Computed values

Co$_{4}$Ni$_{3}$Ga intermetallic in I4/mmm, -1% isotropic strain within the (001) plane; PET-OMat-S (machine-learned potential); average volume per atom 11 A^3/atom
C$_{3}$H$_{12}$BN in R3m, external pressure of 3 GPa; SCAN+rVV10; average volume per atom 6 A^3/atom
18R-SnSe2 in R-3m, at 2 GPa; r2SCAN+D3(BJ); average volume per atom 25 A^3/atom; vs experimental value: SnSe2 (P-3m1) at ambient pressure: volume 25.73 Å³/atom (diffraction)
Mg$_{2}$LuAu$_{2}$Ga$_{2}$ intermetallic in R-3m; PBEsol; average volume per atom 19 A^3/atom
SrSb4O6Br2 in I4/mmm, +1.5% biaxial strain in the (001) plane; r2SCAN+D3(BJ)-ATM; average volume per atom 18 A^3/atom
TiCu$_{3}$Al$_{8}$ intermetallic in C222, external pressure of 3 GPa; EAM (force field) (remark: doubtful: it relaxed to a cell whose proportions differ from the given one's by over 8%); average volume per atom 16 A^3/atom
CoNiSi4 in Pmmn; MACE-MPA-0 (machine-learned potential); average volume per atom 13 A^3/atom
Y$_{3}$Au$_{2}$Pd$_{3}$ intermetallic in P-62m; SG4; average volume per atom 20 A^3/atom
CsRbAgBi intermetallic in Ama2; optB88-vdW; average volume per atom 41 A^3/atom
ordered PbS$_{0.25}$Te$_{0.75}$ in R-3m; PET-OMat-S (machine-learned potential); average volume per atom 33 A^3/atom
ordered PdSe$_{0.875}$S$_{0.125}$ in P1, external pressure of 3 GPa; r2SCAN; average volume per atom 19 A^3/atom
BaLaNiO$_{6}$Sb in Cm, external pressure of 4 GPa; r2SCAN; average volume per atom 13 A^3/atom
BIn$_{4}$NP$_{4}$ in R3m, -2.4% [0001] uniaxial strain; N12; average volume per atom 20 A^3/atom
Y3Tl in Pm-3m, +0.75% biaxial strain in the (111) plane; r2SCAN; average volume per atom 29 A^3/atom
MgZn4Se2Te3 in R3m, -2% uniaxial strain along [11-20]; PBEsol; average volume per atom 26 A^3/atom
CCo$_{2}$P$_{2}$Sr$_{2}$ in C2/m; PBEsol; average volume per atom 17 A^3/atom
Na$_{2}$PtS$_{2}$ (sodium platinum sulfide) in Immm; optPBE-vdW; average volume per atom 20 A^3/atom
MnRhCoGe (manganese rhodium cobalt germanide) in F-43m, +1% [111] uniaxial strain; PET-OMat-S (machine-learned potential); average volume per atom 13 A^3/atom
Cd$_{3}$Hg$_{2}$ZnS$_{6}$ (cadmium mercury zinc sulfide) in P3m1; r2SCAN; average volume per atom 25 A^3/atom
Ni$_{3}$Si (nickel silicide) in Pm-3m; MACE-MPA-0 (machine-learned potential); average volume per atom 11 A^3/atom
B2 CoSi, -4.5% isotropic strain within the (001) plane; MACE-MPA-0 (machine-learned potential); average volume per atom 10 A^3/atom
W$_{3}$Pt intermetallic in Pm-3n; PBEsol; average volume per atom 16 A^3/atom
Ir$_{2}$NiOsTa$_{2}$Zn$_{2}$ in C222, external pressure of 15 GPa; MACE-MPA-0 (machine-learned potential); average volume per atom 14 A^3/atom
Li$_{2}$RhGa intermetallic in F-43m, +1.2% isotropic strain within the (001) plane; N12; average volume per atom 13 A^3/atom; vs experimental value: unstrained Li2RhGa (F-43m): volume 13.72 Å³/atom (diffraction)
PdAu intermetallic in R-3m, -3% isotropic strain within the (11-20) plane; PBEsol; average volume per atom 15 A^3/atom
KTlO (potassium thallium oxide) in C2/m, -3.6% [010] uniaxial strain; PET-OMat-S (machine-learned potential); average volume per atom 24 A^3/atom; vs experimental value: unstrained KTlO (C2/m): volume 23.41 Å³/atom (diffraction)
ordered Ba$_{2}$Al$_{0.5}$In$_{0.5}$SnAs in Pm; PET-OMAD-S (machine-learned potential); average volume per atom 35 A^3/atom
BaYMn$_{2}$O$_{6}$ (barium yttrium manganese oxide) in P4/mmm; PBEsol+U; average volume per atom 11 A^3/atom; vs experimental value: BaYMn2O6 (P2): volume 11.58 Å³/atom (diffraction)
Co$_{2}$CuAl$_{4}$ intermetallic in C2/m; PBEsol; average volume per atom 13 A^3/atom
Nb$_{2}$MnPd$_{9}$ intermetallic in P4/mmm; PET-OMat-S (machine-learned potential); average volume per atom 16 A^3/atom
C$_{30}$H$_{15}$IN$_{9}$ in P1, external pressure of 3 GPa; MACE-MPA-0+D3(BJ) (machine-learned potential); average volume per atom 11 A^3/atom; vs experimental value: C30H15IN9 (P1) at ambient pressure: volume 12.37 Å³/atom (298 K, diffraction)
C3H9ClSn in P21/m; r2SCAN+rVV10+SOC; average volume per atom 11 A^3/atom